At the rev-vdW-DF2 level, BaPb4SrTe6 [C2/m] (-1.2% uniaxial deformation along [010]) shows a volume of 37.4 Å³ per atom.
At the mBEEF level, W2Al [I4/mcm] shows a volume of 14.9 Å³ per atom.
At the DFT (PBEsol) level, Al2As3PSr3 [C2] shows a volume of 25.7 Å³ per atom.
According to PET-OMat-S (machine-learned potential), Ca2CdO6S [R-3] has a volume of 11.6 Å³ per atom.
At the DFT (PBEsol) level, Lu2O6PdZn [R-3] shows a volume of 11.6 Å³ per atom.
According to DFT (PBEsol), AlGeMo6 [Pm-3] has a volume of 14.8 Å³ per atom.
According to DFT (PBEsol), zinc-blende BP [F-43m] has a volume of 11.5 Å³ per atom. As measured, BP (F-43m) has a volume of 11.77 Å³/atom (diffraction).
At the HSE06 hybrid DFT level, Pd3Ti [I4/mmm] shows a volume of 14.8 Å³ per atom. Experiment gives Pd3Ti (Pm-3m) a volume of 13.94 Å³/atom (diffraction).